Computed values

SnSb in P6_3/mmc by GGA-PBE → crystal density 6.642 g cm⁻³, mean nearest-neighbour (NN) spacing 3.113 Å, unit-cell edge length a 4.295 Å, c-axis lattice parameter 7.527 Å, shortest Sn nearest-neighbor distance 3.113 Å [observed: SnSb (B1, Fm-3m): density = 6.94 g/cm³]
NbCr2N3 in Immm by LDA → magnetic moment 0.70 μ_B/atom
Ni2Tc2O7 in I41/amd by PBE+U → E_form -1.48 eV per atom
4H-Ge in P6_3/mmc, under biaxial strain of -3% in the (0001) plane by GFN1-xTB (tight binding) → minimum optical phonon frequency ω_min at the Γ point (imaginary modes negative) 36.95 cm-1
SnGeSe2, sheet by HSE (remark: doubtful) → EA 3.58 eV
V5ZrCN5 in P3m1, under biaxial strain of -1% in the (0001) plane by r²SCAN → unit-cell edge length a 2.819 Å, c-axis lattice parameter 15.74 Å, crystal density 6.558 g cm⁻³, mean nearest-neighbour (NN) spacing 2.057 Å, minimum first-shell distance around N 2.025 Å, longest N bond length in the first coordination shell 2.505 Å
Mn4DySi2 in P4_2/mnm by GGA-PBE → volume 13.5 A^3/atom
MnLaKO3 in C2/m by r²SCAN → magnetic moment 0.00 μ_B/atom
Cr2MoTi in Fm-3m by PET-OMat-S (machine-learned potential) (remark: without LO-TO splitting) → highest optical phonon frequency at Γ 295 cm-1
Co3Rh2Ir in Cm by PET-OMat-S (machine-learned potential) → E_form 0.03 eV per atom
InAlBi2 in R3m, -0.8% biaxial strain in the (0001) plane by GGA-PBEsol (remark: doubtful) → N(E) within ~0.2 eV of E_F 0.046 states/eV per atom
NiO, two-dimensional crystal by rSCAN → vacuum work function 4.84 eV
Bi2Sb2SeTe5 in Cm by HSE06@PBE → calculated minimum direct band gap 0.332 eV
Li3BIn in Pm-3m, using the Sc3BIn cell parameters by MACE-MPA-0 (machine-learned potential) → bulk modulus B_0 11 GPa
CoTa in Pm-3m by SCAN (remark: not the ground state) → magnetic moment 0.93 μ_B/atom
NbRuSr2O6 in P4/mmm by GGA-PBE → E_form -2.41 eV per atom
CuCo7Ta4 in C2/m by MACE-MPA-0 (machine-learned potential) (remark: without LO-TO splitting) → highest optical phonon frequency at Γ 356 cm-1
AgCuCl2 in R-3m by GGA-PBE → calculated minimum direct band gap 0.227 eV
HfZr3C2Ge2 in Cmm2 by GGA-PBE → N(E) within ~0.2 eV of E_F 0.757 states/eV per atom
ordered GeS0.5Se0.5 in R-3m by GGA-PBEsol → E_form -0.25 eV per atom
GaSbSeTe2, two-dimensional crystal by HSE → calculated minimum direct band gap 1.198 eV
Ni3Sb2O7 in Cmc2_1 by r²SCAN → highest spin moment of any atom 1.650 μ_B
Ni2MnCo3Fe2 in Pmmm by r²SCAN → N(E) within ~0.2 eV of E_F 0.568 states/eV per atom, electron spin polarization in an energy window around E_F -50.12 %, highest spin moment of any atom 3.458 μ_B
SnZnO2 in Pm by rev-vdW-DF2 → unit-cell edge length a 4.665 Å, cell length b 3.313 Å, c-axis lattice parameter 5.374 Å, crystal density 4.781 g cm⁻³, mean nearest-neighbour (NN) spacing 1.959 Å, interaxial angle β in the conventional cell 115.4 degrees
Mg2Cd2SeTe3 in Fmm2 by HSE06@PBE → calculated E_g 2.17 eV
A7 Sb, under biaxial strain of +2.4% in the (0001) plane by PET-OMat-S (machine-learned potential) → E(ε) − E(0) 9.359 meV/atom, avg. in-plane stress (+ = tension) 1.922 GPa
TiO2 in P42/nmc, on the lattice of HfO2 by HSE → calculated minimum direct band gap 3.544 eV [observed: unstrained TiO2 (anatase, I41/amd): smallest direct gap = 3.5 eV]
natrite (Na2CO3) by GGA-PBE (remark: without LO-TO splitting) → highest optical phonon frequency at Γ 1405 cm-1 [observed: Na2CO3 (C2/m): highest zone-centre phonon = 1425 cm⁻¹ (film, 80 K, infrared absorption)]
Zr3Mo2CrN6 in P3m1 by SevenNet-0 (machine-learned potential) (remark: not the ground state) → E_form -0.85 eV per atom
WAl5 in P6322, -0.8% uniaxial strain along [0001] by LDA → N(E) within ~0.4 eV of E_F 0.179 states/eV per atom, E(ε) − E(0) 0.792 meV/atom, axial stress under uniaxial loading (tensile positive) -2.247 GPa
SiGe7 in P-43m by r2SCAN+rVV10 → volume 22.4 A^3/atom
NbTaLi2O6 in R3 by r²SCAN → volume 10.5 A^3/atom